DFT results

| Formula | Space group | Case | Functional | Calculated widest gap near the Fermi level [eV] | Calculated gap between filled and empty levels [eV] | experiment |
|---|---|---|---|---|---|---|
| ordered InP0.5As0.5 | Pm, monoclinic | - | MS2 | 0.468 | 0.468 | - |
| β-NaFeO2-type lithium thiogallate | - | neutral vacant S site (site 2 of 2), simulation box of 32 atoms | HSE06@PBE | 3.269 | 3.269 | undoped LiGaS2 (Pna21): band gap 3.93 eV (300 K, optical absorption) |
| ordered Sc0.6Al0.4N | R-3m, rhombohedral | - | PBE0 | 2.228 | 2.228 | - |
| β-Si3N4 | P63/m | - | mBJ | 5.720 | 5.720 | Si3N4 (amorphous): band gap 5.0 eV (approximate value) |